With HSE06+D3(BJ), we obtain for Cu2SbAsS8 in C2, No. 5 a cell volume per atom of 23.5 Å^3/atom.
With optB88-vdW, we obtain for YSeI in Pmmn (-3% biaxial strain in the (001) plane) a cell volume per atom of 34.7 Å^3/atom.
With PET-MAD-S 1.6 (machine-learned potential), we obtain for La2C2N4ClF in Pm a cell volume per atom of 15.3 Å^3/atom.
As measured, BiNbO4 (P-1) has a volume of 13.55 Å³/atom (diffraction). With r2SCAN meta-GGA, we obtain for BiNbO4 in Cmc2_1, No. 36 a cell volume per atom of 13.9 Å^3/atom.
With WC, we obtain for La2CuGaAl6 in P4mm, No. 99 a cell volume per atom of 19.7 Å^3/atom.
Calculations on AuAg2Sn in P3m1 with PET-OMat-S (machine-learned potential) yield a cell volume per atom of 20.1 Å^3/atom.
Calculations on Pt2Mo-type MoNi2 ((001) biaxial strain, ε = -3%) with HSE06 hybrid DFT yield a cell volume per atom of 11.5 Å^3/atom.
Calculations on Pb3Sb2S4Te2 in R-3m, No. 166 with BEEF-vdW yield a cell volume per atom of 29.6 Å^3/atom.
With r²SCAN+D3(BJ)-ATM, we obtain for Ba3Br5Cl in Amm2, No. 38 a cell volume per atom of 33.1 Å^3/atom.
Calculations on Li2CdI4 in P-42m (-1.2% biaxial strain in the (001) plane) with r²SCAN+D3(BJ)-ATM yield a cell volume per atom of 35.7 Å^3/atom.
With r2SCAN meta-GGA, we obtain for Co2HfGa in P4/mmm, No. 123 ((001) biaxial strain, ε = +3%) a cell volume per atom of 13.5 Å^3/atom.
Calculations on Ag2HgGeSe4 in I-42m, No. 121 with PET-OMAD-S (machine-learned potential) yield a cell volume per atom of 21.3 Å^3/atom.
With PET-OMat-S (machine-learned potential), we obtain for Mg4S2SeTe in Pm a cell volume per atom of 26.5 Å^3/atom.
Calculations on TiAg5 in P4/mmm, No. 123 with DFT-LDA yield a cell volume per atom of 16.0 Å^3/atom.
With PET-OMat-S (machine-learned potential), we obtain for Ga2Al2AsSb3 in Cm, No. 8 a cell volume per atom of 28.4 Å^3/atom.
Experimentally, unstrained BP (F-43m) has a volume of 11.68 Å³/atom (diffraction). With DFT-LDA, we obtain for zinc-blende BP in F-43m, No. 216 (-1% [110] uniaxial strain) a cell volume per atom of 11.4 Å^3/atom.
With HSEsol, we obtain for Y3AlC in Pm-3m, No. 221 a cell volume per atom of 22.8 Å^3/atom.
With r2SCAN meta-GGA, we obtain for SrCuIn2Ge in I4mm a cell volume per atom of 23.0 Å^3/atom.
Experiment gives BaCd2Ge2 (I4/mmm) a volume of 25.03 Å³/atom (298 K, diffraction). With r2SCAN meta-GGA, we obtain for BaCd2Ge2 in Fmmm, No. 69 a cell volume per atom of 25.1 Å^3/atom.
Calculations on ZrAu2Al in Fm-3m, No. 225 with EAM (force field) yield a cell volume per atom of 19.4 Å^3/atom.
Calculations on BePb4SSe4 in R3m, No. 160 with r²SCAN+SOC yield a cell volume per atom of 32.4 Å^3/atom.
With PET-OMat-S (machine-learned potential), we obtain for ZrTi3S8 in R-3m, No. 166 (P = 1.5 GPa) a cell volume per atom of 20.2 Å^3/atom.
With GGA-PBEsol, we obtain for TaCo2Al in Fm-3m, No. 225 a cell volume per atom of 12.8 Å^3/atom.
Calculations on Ir5Rh in P4/mmm, No. 123 with DFT-LDA yield a cell volume per atom of 13.7 Å^3/atom.